Calculated properties

| crystal | space group | case | functional | remark | result | experiment |
|---|---|---|---|---|---|---|
| monoclinic HgMoO₄ | P2/c, No. 13 | - | WC | doubtful: it includes the strain energy of another functional's geometry | formation energy per atom -1.45 eV atom⁻¹ | - |
| HfPt4Te10 | C2/m | at 3 GPa | r2SCAN+D3(BJ) | - | computed E_g 0.00 eV | - |
| triclinic Zn₃GeO₄ | P1, No. 1 | - | DFT-PBEsol | - | computed E_g 1.98 eV | - |
| trigonal SnPt₄S₃Se₇ | P3m1, No. 156 | - | DFT (LDA) | doubtful: it includes the strain energy of another functional's geometry | formation energy per atom -0.41 eV atom⁻¹ | - |
| tetragonal ordered TaW₀.₂Mo₀.₈ | P4/mmm, No. 123 | - | DFT-HSE06 | - | atomic volume 16.6 Å³ per atom | - |
| monoclinic Ag₂HgZrS₂Te₂ | C2, No. 5 | - | PET-MAD-S 1.6 (machine-learned potential) | - | compression modulus 44 GPa | - |
| MgSc2Se2S2 | C2 | - | DFT-r2SCAN | - | formation energy per atom -1.70 eV atom⁻¹ | - |
| rhombohedral HgIn₄P₄S | R3m, No. 160 | - | EV93 | - | m_h* (harmonic average over directions) 0.221 m_e | - |
| Ti2Pd4Ni2B | I4/mmm | - | DFT-PBEsol | - | crystal density 9.142 g/cc; mean NN distance 2.171 Å; length of lattice vector a 5.600 Å; c-axis lattice parameter 7.526 Å; mean radius of the first coordination shell around the palladium site 2.065 Å | - |
| orthorhombic Mg₆Zr₃Sc₅ | Amm2, No. 38 | Amm2 site ordering, fraction of unlike pairs = 25% | DFT-PBEsol | - | computed E_g 0.00 eV | - |
| orthorhombic Cd₄MgHgSe₄Te₂ | Pmm2, No. 25 | under 1.5 GPa | DFT-PBEsol | - | computed E_g 0.34 eV | - |
| orthorhombic AuCuSe | Cmcm, No. 63 | - | DFT-r2SCAN | - | formation energy per atom -0.08 eV atom⁻¹ | - |
| tetragonal Zn₂VSe₄ | I4̄, No. 82 | biaxial ε_∥ = -1.2%, (001) plane | DFT-PBEsol | - | atomic volume 22.9 Å³ per atom | - |
| rhombohedral In₂Al₅P₃Sb₄ | R3m, No. 160 | - | PET-OMat-S (machine-learned potential) | - | VRH shear modulus G 27.52 GPa; modulus of elasticity (Hill average) 70.27 GPa; elastic stiffness c11 90.63 GPa; elastic stiffness c12 33.23 GPa; elastic stiffness c13 29.34 GPa; elastic stiffness c33 108.0 GPa | - |
| orthorhombic S | Cmcm, No. 63 | under 3 GPa | r2SCAN+D3(BJ) | - | atomic volume 20.9 Å³ per atom | S (Fddd) at ambient pressure: volume = 25.32 Å³/atom (diffraction) |
| MgLaNi2Ga2 | P-3m1 | - | vdW-DF-C09 | - | formation energy per atom -0.45 eV atom⁻¹ | - |